DFT results

CsRbK4O2Cl2 in P4/m
functional: MACE-MPA-0+D3(BJ) (machine-learned potential)
mean atomic volume: 28.6 Å³ per atom

Sc₃Ga₄AlAs₈ in No. 6
functional: LDA
mean atomic volume: 24.2 Å³ per atom

Sr2SnO4 in Fddd
functional: PBEsol
mean atomic volume: 17.4 Å³ per atom

TiFe2Ga in Fm-3m
functional: PET-OMat-S (machine-learned potential)
mean atomic volume: 12.4 Å³ per atom
measured: volume 12.54 Å³/atom (diffraction)

TaCo in No. 63
functional: PBEsol
mean atomic volume: 13.7 Å³ per atom

Al5P4Sb in Cm
functional: PET-OMat-S (machine-learned potential)
mean atomic volume: 22.4 Å³ per atom

CsKNH₅ in No. 8
functional: PBEsol
mean atomic volume: 17.3 Å³ per atom

TaWCr₂ in No. 225
functional: MACE-MPA-0 (machine-learned potential)
mean atomic volume: 14.4 Å³ per atom